A freestanding sheet of Pd$_2$GeO$_6$ (C2/m) (3L) was studied in r2SCAN+D3(BJ), where its hole mass (harmonic mean over directions) equals 2.312 m_e.
Y substituting for Ta (site 1 of 2) in Ta2WMoS8 (P3m1) (1 in 6) was studied in v2-sregTM, where its density of states within about 0.4 eV of the Fermi level equals 0.286 states/eV per atom.
Within DFT-PBEsol, the neutral point defect V$_{Mo}$ (site 1 of 5) in TaMo$_7$N$_8$ (Cm) (32-site supercell) is found to have a mean outward shift of the defect site's first shell of neighbours of 0.009 Å and a largest shift of a host atom of 0.145 Å.
The (110) surface plane of Y$_3$Pt$_2$Si$_3$ (Cmcm) (film thickness 7.8 Å) was studied in DFT-r2SCAN, where its surface energy equals 1.77 J/m2.
Sc$_3$HfC$_2$Sb$_2$ (P3m1) was studied in DFT-PBEsol, where its energy of formation equals -0.82 eV/atom.
Rb$_2$MgI$_4$ (I4/mmm) was studied in DFT-PBEsol, where its energy of formation equals -1.48 eV/atom.
Within vdW-DF-cx, the point defect Ca$_{Sc}$ (site 2 of 2) in ScInN$_2$ (P3m1) (1/8 substitution) is found to have a calculated widest gap near the Fermi level of 1.146 eV and a calculated gap between filled and empty levels of 0.000 eV.
The point defect Sc$_{Zr}$ in Zr$_2$AuGe$_2$ (P4/mbm) (1/12 substitution) was studied in OFR2 (remark: doubtful: it includes the strain energy of another functional's geometry), where its substitution energy equals -0.43 eV.
A (100) film of SrPt2ZnGe (about 9 Å thick (on the ordered crystal's own axes), with Pd for the outermost Pt) was studied in DFT-HSE06 (remark: doubtful), where its density of states within about 0.2 eV of the Fermi level equals 0.349 states/eV per atom.
Hf$_2$CoAl$_3$ (P6$_3$/mmc) was studied in DFT-r2SCAN, where its density of states within about 0.4 eV of the Fermi level equals 0.600 states/eV per atom, its spin polarisation near the Fermi level equals 18.57 % and its largest spin moment on one atom equals 1.187 μB.
Within DFT-r2SCAN, the (010) surface of CsInBr3 (P-1) (15.0 Å film) is found to have an ionization energy of 6.00 eV.
The (100) surface plane of Na$_3$VBr$_6$ (C2) (film thickness 13.4 Å) was studied in DFT-HSE06, where its calculated band gap equals 2.13 eV.
Within DFT-HSE06, Rb$_2$LiAlF$_6$ (P$\bar{3}$m1) is found to have a lattice constant a of 5.955 Å, a lattice constant c of 4.953 Å, a density of 3.480 g/cm³, a mean distance to the nearest neighbour of 2.067 Å and a shortest distance between two atoms of 1.811 Å.
A (10$\bar{1}$0) slab of VNi$_3$ (around 8 angstroms thick, outermost nickel swapped out for cobalt) was studied in DFT-r2SCAN (remark: doubtful), where its work function equals 4.88 eV.
The (101) surface plane of Hf$_2$Ni (I4/mcm) (film thickness 10.0 Å) was studied in DFT-r2SCAN, where its mean distance to the nearest neighbour equals 2.605 Å, its distance between the film's outermost nuclei equals 8.560 Å and its shortest distance between two atoms equals 2.513 Å.
Zr$_3$Ti$_2$C$_4$N (Imm2) was studied in PET-OMat-S (machine-learned potential), where its energy of formation equals -1.04 eV/atom.
The neutral point defect Pd$_{Mn}$ in MnPd$_3$ (P6$_3$/mmc) (24-site supercell) was studied in DFT-r2SCAN, where its mean outward shift of the defect site's first shell of neighbours equals 0.007 Å and its largest shift of a host atom equals 0.022 Å.
Within PET-OMat-S (machine-learned potential), the point defect Se$_{S}$ (site 2 of 4) in wurtzite-kesterite Ag$_2$ZnSiS$_4$ (1/16 substitution) is found to have a substitution energy of 0.27 eV.
CsRbCuAuCl$_6$ (I$\bar{4}$m2) was studied in DFT-r2SCAN, where its energy of mixing from Cs2CuAuCl6 and Rb2CuAuCl6 in the I4/mmm structure equals 1.526 meV/atom.
Bi$_3$SbS$_2$Te$_4$ (Pm) was studied in HISS, where its calculated smallest direct gap equals 0.934 eV.
Within DFT-PBEsol, the (11$\bar{2}$0) surface plane of Ti$_4$Co$_3$Pd (R$\bar{3}$m) (film thickness 10.6 Å) is found to have a work function of 4.11 eV.
Within SCAN+rVV10, Fe3Si (P4/mmm) is found to have a density of states within about 0.4 eV of the Fermi level of 0.637 states/eV per atom, a spin polarisation near the Fermi level of 39.65 % and a largest spin moment on one atom of 2.602 μB. In the lab, Fe3Si (Fm-3m) shows an ordered moment of 1.2 μB (for Fe).
Within DFT-HSE06, the (100) surface plane of RbIO$_2$F$_2$ (Pca2$_1$) (film thickness 12.7 Å) is found to have a calculated band gap of 5.70 eV.
HfCuZn (P-62m) was studied in DFT-PBEsol, where its elastic constant C33 equals 163.9 GPa, its elastic constant C44 equals 103.4 GPa, its Poisson's ratio (Hill average) equals 0.316, its longitudinal speed of sound in a polycrystal equals 4.464 km/s, its transverse speed of sound in a polycrystal equals 2.314 km/s and its elastic Debye temperature equals 310.4 K.
Within r2SCAN+D3(BJ), the point defect Zn$_{Pd}$ in TiPdAu$_6$ (C2/m) (1/4 substitution) is found to have a density of states within about 0.4 eV of the Fermi level of 0.526 states/eV per atom.
The (110) surface plane of MgTiCuIn (P4mm) (film thickness 4.3 Å) was studied in r2SCAN+rVV10, where its work function equals 3.94 eV.
The point defect Ga$_{Ge}$ (site 1 of 3) in Sn$_2$Ge$_3$S$_2$Se$_3$ (Cm) (1/9 substitution) was studied in DFT-PBEsol, where its calculated gap between filled and empty levels equals 0.000 eV.
The (010) surface plane of SrPdNiGa$_5$ (Imm2) (film thickness 10.7 Å) was studied in BEEF-vdW (remark: doubtful: it includes the strain energy of another functional's geometry), where its surface energy equals 0.96 J/m2.
Within optB88-vdW, a (010) slab of Sr$_3$PdCu (slab thickness of about 8 Å, indexed in the ordered cell, Sr atoms nearest the surface replaced with Ba) is found to have a density of states within about 0.2 eV of the Fermi level of 0.765 states/eV per atom.
Within r2SCAN+rVV10, the point defect Sn$_{Si}$ in InSiTe$_3$ (P$\bar{3}$1m) (1/6 substitution) is found to have a calculated widest gap near the Fermi level of 0.678 eV and a calculated gap between filled and empty levels of 0.678 eV.
The (001) surface plane of MgYGe (I4/mmm) (film thickness 7.6 Å) was studied in DFT-r2SCAN, where its density of states within about 0.2 eV of the Fermi level equals 0.097 states/eV per atom.
La$_4$SnPb$_3$O$_4$ (I4mm) was studied in DFT-r2SCAN, where its energy of formation equals -2.36 eV/atom.